Computed values

- ZnSc2SeS3 (space group R-3m): HSE calculated minimum direct energy gap 1.27 eV
- HoLuS3 (space group R3c): r2SCAN+rVV10 mass density 6.01 g/cm³, energy above the lowest-energy combination of other phases 20 meV atom⁻¹
- NiMn2FeSe4 (space group I-4): r²SCAN mass density 4.95 g/cm³, energy above the lowest-energy combination of other phases 68 meV atom⁻¹, atomization energy per atom 3.82 eV/atom, total DOS at the Fermi energy 0.44 per eV per atom
- PbU2O4F4 (space group C2/m): r2SCAN+rVV10 average volume per atom 15.6 Å³ per atom
- SbF3 (space group Ama2): HSE calculated minimum direct energy gap 6.35 eV
- NaCl-type LaS: r²SCAN bulk modulus B 85 GPa; vs experimental value: bulk modulus 83 GPa (fcc)
- Ba2Cd(CN)6 (space group C2): r²SCAN formation energy from the elements -0.18 eV/atom
- NaNi2O4 (space group R-3m): r²SCAN magnetic moment 0.00 μB/atom
- Mg9Bi8 (space group R-3m): r2SCAN+rVV10 average volume per atom 28.3 Å³ per atom
- Li2AgFeO4 (space group I-4m2): r2SCAN+U largest site-resolved magnetic moment 3.95 μB, μ0M 0.00 T, magnetic energy difference ΔE = E_other − EFM (lowest-energy other order) -176 meV per magnetic atom
- Si2ON2 (space group I4/m): r²SCAN formation energy from the elements -1.78 eV/atom; vs experimental value: Si2ON2 (Cmc21): formation enthalpy -888 kJ/mol (powder, 298.15 K, Knudsen-cell mass spectrometry)
- LiZrPtZn (space group F-43m): r²SCAN magnetic moment 0.23 μB/atom
- NdSbTe (space group P4/nmm): isotropic Eliashberg theory in PBEsol Tc (isotropic Migdal–Eliashberg) 0.0 K
- GeTe (space group P-43m): r2SCAN+D4 magnetic moment 0.00 μB/atom
- PtSiS (space group Pca21): r²SCAN average volume per atom 16.3 Å³ per atom
- BaCd2Bi2 (space group Pnma): r²SCAN mass density 7.66 g/cm³, energy above the lowest-energy combination of other phases 17 meV atom⁻¹, atomization energy per atom 2.29 eV/atom, total DOS at the Fermi energy 0.006 per eV per atom
- FeGeP (space group Pmn21): r²SCAN calculated energy band gap 0.00 eV
- TiCoH6 (space group R-3m): r²SCAN formation energy from the elements 0.01 eV/atom
- Cs2CoO3 (space group C2/m): r2SCAN+U average volume per atom 22.0 Å³ per atom
- Cs3Cu2(ClO4)Cl6 (space group Cm): r²SCAN calculated energy band gap 0.94 eV
- Na5Au(CO3)3 (space group P-1): r²SCAN mass density 3.48 g/cm³, atomization energy per atom 4.82 eV/atom
- LiMnP (space group P4/nmm): r2SCAN+rVV10 formation energy from the elements -0.75 eV/atom
- behoite (Be(OH)2): r2SCAN+rVV10 mass density 2.00 g/cm³, energy above the lowest-energy combination of other phases -8 meV atom⁻¹, atomization energy per atom 4.71 eV/atom; vs experimental value: density 1.92 g/cm³ (behoite (β), natural mineral), cohesive energy 517.98 kcal/mol (single crystal, atomization enthalpy at 298.15 K)
- Mn3Rh (space group C2221): r²SCAN average volume per atom 14.1 Å³ per atom
- Sr3N2(CN2)2 (space group P-1): r2SCANh calculated energy band gap 2.21 eV
- Li4ZnFe3O8 (space group R-3m): r²SCAN largest site-resolved magnetic moment 3.86 μB, μ0M 0.32 T, modulus of the electron spin polarization P(EF) 97 %, magnetic energy difference ΔE = E_other − EFM (lowest-energy other order) -16 meV per magnetic atom
- SeO2 (space group Ama2): r2SCAN+rVV10 bulk modulus B 32 GPa
- PtBe5 (space group P63mc): r²SCAN calculated energy band gap 0.28 eV
- K2AgCuF6 (space group P21/c): r²SCAN mass density 4.15 g/cm³, energy above the lowest-energy combination of other phases -26 meV atom⁻¹, atomization energy per atom 3.62 eV/atom
- Y2Br3 (space group C2/m): r2SCAN+rVV10 magnetic moment 0.00 μB/atom
- perovskite CaCrO3: r²SCAN calculated energy band gap 0.39 eV
- AlOF (space group Pnma): HSE calculated minimum direct energy gap 7.28 eV